DFT results

crystal; space group; functional; remark; result; lab value
HoRh; Pm-3m; BEEF-vdW; -; volume 20.0 Å³ per atom; volume 19.26 Å³/atom (diffraction)
D019 LaAl3; -; BEEF-vdW; -; energy of formation -0.45 eV per atom; formation enthalpy -176 kJ/mol, or -0.456 eV/atom (powder, direct calorimetry)
IrS2; Pnma; optB88-vdW; -; calculated band gap 0.44 eV; optical gap 0.9 eV (300 K, direct)
chalcopyrite TlCuSe2; -; r²SCAN+D3; -; "lattice constant a 5.857 Å; lattice constant c 11.774 Å"; a = 5.844, c = 11.65 Å (chalcopyrite, 298 K, low-temperature form)
RbBO2; R-3c; HSE; -; volume 16.6 Å³ per atom; volume 16.12 Å³/atom (293 K, diffraction)
terbium iron garnet (Tb3Fe5O12); -; rev-vdW-DF2; -; volume 11.8 Å³ per atom; volume 12.02 Å³/atom (diffraction)
B2 CoAl; Pm-3m; AM05; -; net moment 0.00 μB per atom; -
orthorhombic LaFeO3; Pnma; BEEF-vdW; in its own antiferromagnetic order; net moment 0.00 μB per atom; saturation moment per atom 0.0088 μB (orthorhombic perovskite, single crystal, in a saturating field, weak ferromagnetic moment of canted antiferromagnet, bulk)